Computed values

[DFT-r2SCAN] CsGaS2-mC16 (C2/c): volume per atom = 31.6 Å³/atom [measured: volume 30.83 Å³/atom (diffraction)]
[r2SCAN+rVV10] Ba2Sc2Ge2O (I4/mmm): volume per atom = 24.4 Å³/atom